First-principles data

## BaPd2Sb2 [I4/mmm], +3.6% uniaxial strain along [100]
DFT-LDA results
cell volume per atom: 24 Å^3/atom

## Pb4Sn3S7 [Imm2, No. 44], -1.5% uniaxial strain along [100]
HSE06 hybrid DFT results
cell volume per atom: 26 Å^3/atom

## ordered Mg0.5Zn0.5O [Pna21, No. 33]
r2SCAN meta-GGA results
cell volume per atom: 12 Å^3/atom

## Heusler TaCo2Al, -1% biaxial strain in the (110) plane
GGA-PBEsol results
cell volume per atom: 13 Å^3/atom

## LiMgPdSn [P4222]
GGA-PBEsol results
cell volume per atom: 17 Å^3/atom
expt.: LiMgPdSn (F-43m): volume 16.54 Å³/atom (diffraction)

## LaLi3Al2 [P6/mmm, No. 191], +0.5% uniaxial strain along [11-20]
GGA-PBEsol results
cell volume per atom: 20 Å^3/atom

## Mg2SnSiN4 [I-42m, No. 121], at 4.5 GPa
r2SCAN meta-GGA results
cell volume per atom: 12 Å^3/atom

## Ru6Co4CuNi [P3m1, No. 156]
GGA-PBEsol results
cell volume per atom: 12 Å^3/atom